DFT results

compound  symmetry  experiment  functional  V/N [Å³ per atom]
Ba3Er2P4S16  Pbcn  volume = 24.56 Å³/atom (293 K, diffraction)  r2SCAN  25.1
Zr5Pb3  P63/mcm  volume = 23.04 Å³/atom (diffraction)  PBE  23.8